Calculated properties

Within DFT-PBEsol, VS2 (Pa-3) (+1% biaxial strain in the (001) plane) is found to have a V/N of 16.1 Å^3/atom.
orthorhombic strontium zirconium hafnium oxide (Sr2ZrHfO6) (Pmm2, No. 25) was studied in SevenNet-l3i5 (machine-learned potential), where its V/N equals 14.6 Å^3/atom.
Zr3Ni5Si8 (Pmm2) (at 2 GPa) was studied in PET-OMat-S (machine-learned potential), where its V/N equals 13.8 Å^3/atom.
monoclinic mercury zinc sulfide (HgZnS2) (Cm, No. 8) was studied in SevenNet-l3i5 (machine-learned potential), where its V/N equals 23.5 Å^3/atom.
Within DFT-PBE, tetragonal yttrium palladium antimonide (YPd2Sb2) (P4/nmm, No. 129) is found to have a V/N of 22.6 Å^3/atom.
Within MACE-MPA-0 (machine-learned potential), trigonal Y-V-Zr compound YVZr2 (P3m1, No. 156) is found to have a V/N of 22.7 Å^3/atom.
Within MACE-MPA-0 (machine-learned potential), orthorhombic Ni-Ag compound NiAg2 (Immm, No. 71) is found to have a V/N of 15.6 Å^3/atom.
Within SevenNet-l3i5 (machine-learned potential), orthorhombic palladium nickel germanide (Pd5NiGe3) (Amm2, No. 38) (-2.4% (001) biaxial strain) is found to have a V/N of 14.8 Å^3/atom.
Within PET-MAD-S 1.6 (machine-learned potential), baddeleyite-type TaNO is found to have a V/N of 10.7 Å^3/atom. In experiments on it, the volume is 10.66 Å³/atom (diffraction).
orthorhombic Li-Pb-In compound Li2PbIn (Pmmm, No. 47) (P4/mmm atomic arrangement with 33% mixed pairs) was studied in PET-MAD-S 1.6 (machine-learned potential) (remark: doubtful: it relaxed to a cell whose proportions differ from the given one's by over 8%), where its V/N equals 20.9 Å^3/atom.
monoclinic WP2 (-2.4% [001] uniaxial strain) was studied in DFT-PBE, where its V/N equals 14.7 Å^3/atom. As measured, unstrained WP2 (C2/m) has a volume of 14.60 Å³/atom (diffraction).
tetragonal tantalum tungsten nitride (TaW2N3) (I4/mmm, No. 139) was studied in PET-OMat-S (machine-learned potential), where its V/N equals 10.9 Å^3/atom.
Within PET-OMAD-S (machine-learned potential), trigonal Cd2Zn6S7Se (P3m1, No. 156) (+1.6% (0001) biaxial strain) is found to have a V/N of 21.4 Å^3/atom.
cubic Sn-Mg-In compound Sn2MgIn (Fm-3m, No. 225) was studied in DFT-PBE, where its V/N equals 26.2 Å^3/atom.
ZrVSi2 (Pmmm) was studied in DFT-PBE, where its V/N equals 15.6 Å^3/atom.
Within DFT-r2SCAN, B2 FeCo (Pm-3m) is found to have a V/N of 11.4 Å^3/atom. When it is measured, the volume is 11.66 Å³/atom (diffraction).